DFT results

compound & symmetry & system & theory & remark & result & experiment \\
\hline
c-trihafnium tetranitride & - & silver on the hafnium site (AgHf), 1 of 24 replaced & r2SCAN meta-GGA & - & calculated largest eigenvalue gap in the neighborhood of the Fermi level 1.207 eV; calculated energy gap between occupied and unoccupied states 0.000 eV & undoped Hf3N4 (I-43d): band gap 2.05 eV (soft X-ray absorption and emission spectroscopy) \\
PbWO$_{4}$ & P2$_{1}$3, no. 198 & bismuth on the tungsten site (BiW), 1 of 4 replaced & r2SCAN meta-GGA & doubtful & cell length a 7.325 Å; average bond length at the dopant site (4 nearest neighbors) 2.027 Å; change in average atomic volume -2.304 % & - \\